Computed values

Calculations on Li2Mg2Ga5Al (R3m) with r²SCAN yield a total magnetic moment per atom of 0.00 μ_B/atom.

Calculations on Rh2BeH2 (I4/mmm) with r²SCAN yield a theoretical density of 9.04 g cm⁻³, an E_compound − E_competing phases of 59 meV per atom, an E_coh per atom of 4.07 eV atom⁻¹ and a N(EF) of 0.29 per eV per atom.

With HSE, we obtain for orthorhombic MgCdSn2O6 (Amm2, No. 38) an E_f of -1.66 eV atom⁻¹.

With r2SCAN+rVV10, from the Fermi surface, we obtain for trigonal In5N3 (P3m1, No. 156) a mean plasma energy ħω_p of 3.75 eV.

With r2SCAN+rVV10, we obtain for orthorhombic CsNb3O8 (Cmcm, No. 63) a theoretical density of 4.62 g cm⁻³, an E_compound − E_competing phases of 13 meV per atom and an E_coh per atom of 6.54 eV atom⁻¹.

With PET-OMat, Reuss's bound at 300 K (on a structure that the potential relaxed and DFT didn't), we obtain for cubic LiHo2Al (Fm-3m, No. 225) a bulk modulus in the Reuss approximation at 300 K computed with a machine-learned force field of 46 GPa.

Calculations on tetragonal Ca2Au3 (I4/mmm, No. 139) with r²SCAN yield a theoretical density of 10.01 g cm⁻³, an E_compound − E_competing phases of 56 meV per atom, an E_coh per atom of 3.64 eV atom⁻¹ and a N(EF) of 0.42 per eV per atom.

Calculations on vacancy-ordered double perovskite Rb2SnBr6 (Fm-3m) (gap: G0W0) with the Bethe-Salpeter equation (on r2SCAN's bands) yield a S1 exciton binding energy (BSE) of 0.567 eV, an energy of the first bright exciton relative to the lowest singlet of 476 meV and an E(S1) − E(T1) of 140.0 meV.

Calculations on monoclinic NaLiI3 (C2/m, No. 12) with r2SCAN+rVV10 yield a volume of 33.3 Å^3/atom.

With r²SCAN, we obtain for hexagonal YbMg4Cu (P-62m, No. 189) a total magnetic moment per atom of 0.00 μ_B/atom.

Calculations on tetragonal KTlSnTe5 (I4/mcm, No. 140) with r2SCAN+rVV10 yield an E_f of -0.43 eV atom⁻¹.

With GGA-PBEsol, we obtain for LiIn (Pm-3m) a volume of 18.6 Å^3/atom. In experiments on LiIn (Fd-3m), the volume is 19.53 Å³/atom (diffraction).

With r²SCAN, we obtain for ilmenite MgSnO3 a theoretical density of 5.62 g cm⁻³, an E_compound − E_competing phases of 9 meV per atom and an E_coh per atom of 5.01 eV atom⁻¹.

Calculations on tetragonal CaCd2N (P4/nmm, No. 129) with GGA-PBE yield a theoretical density of 6.05 g cm⁻³, an E_compound − E_competing phases of 44 meV per atom, an E_coh per atom of 2.47 eV atom⁻¹ and a N(EF) of 0.28 per eV per atom.

With GGA-PBE, we obtain for tetragonal LiAlSi (P4/nmm, No. 129) a calculated VBM–CBM gap of 0.00 eV.

Calculations on MgSO4 (I41/amd) with HSE yield a calculated lowest direct bandgap of 7.94 eV.

With r²SCAN, we obtain for tetragonal Zr2PdH2 (I4/mmm, No. 139) a theoretical density of 7.48 g cm⁻³, an E_compound − E_competing phases of 61 meV per atom, an E_coh per atom of 4.62 eV atom⁻¹ and a N(EF) of 0.68 per eV per atom.

With GGA-PBEsol, we obtain for orthorhombic LiTi2Al3 (Cmmm, No. 65) a volume of 15.5 Å^3/atom.

With r2SCAN+rVV10, we obtain for SrAl2Te4 (I422) a shear modulus of 18.1 GPa and a modulus of elasticity of 45 GPa.

Calculations on tetragonal NaBF4 (I-42m, No. 121) with r²SCAN yield a r2SCAN high-frequency relative permittivity of 1.76.

With DD-r2SCANH with spin-orbit coupling, we obtain for Ag3NbTe4 (P-43m) a calculated VBM–CBM gap of 1.77 eV.

With GGA-PBEsol, we obtain for monoclinic LaBi3O4S2 (Pm, No. 6) a volume of 17.9 Å^3/atom.

With r²SCAN, we obtain for trigonal Hf2SiO6 (P312, No. 149) a static dielectric constant ε0 of 22.7.

Calculations on cubic Ag3VS4 (P-43m, No. 215) with at 0 K, r2SCAN yield a max. clamped EO coefficient rij of 0.33 pm/V, a maximum clamped electro-optic figure of merit n³r of 4.0 pm/V and a largest clamped electro-optic figure of merit n³r/ε with ε along the field of 0.69 pm/V.